Calculated properties

Crystal & Symmetry & Method & Result & measured \\
\hline
alpha-ThSi2-type LaSi$_2$ & I4$_1$/amd & r2SCAN & shear elastic modulus 42 GPa; elastic modulus (E) 108 GPa & - \\
Cs$_2$Nb$_3$Sb$_3$ (cesium niobium antimonide) & P$\bar{6}$m2 & r2SCAN+rVV10 & cell volume per atom 34.0 A^3/atom & - \\
FeWO4 & Cmmm & r2SCAN+U & cell volume per atom 10.9 A^3/atom & FeWO4 (P2/c): volume 11.13 Å³/atom (diffraction) \\
MoSi$_2$N$_4$ & P6$_3$/mmc & r2SCAN & density 4.73 g/cm^3; E$_{coh}$ per atom 5.97 eV per atom & - \\
Ag$_{22}$Cu$_8$TiTa$_8$MoTe$_{40}$ & P$\bar{4}$ & r2SCAN & formation energy from the elements -0.28 eV per atom & - \\
MgZn$_2$In$_4$Al$_3$SnSbN$_{12}$ & P1 & r2SCAN+rVV10 & cell volume per atom 13.1 A^3/atom & - \\
Mg$_3$Ge$_2$Se$_2$ & R$\bar{3}$m & r2SCAN+rVV10 & density 3.84 g/cm^3; energy relative to competing phases 178 meV/atom; E$_{coh}$ per atom 3.45 eV per atom & - \\
YNi$_4$Ge (yttrium nickel germanide) & P$\bar{6}$m2 & r2SCAN & bulk modulus K 159 GPa & - \\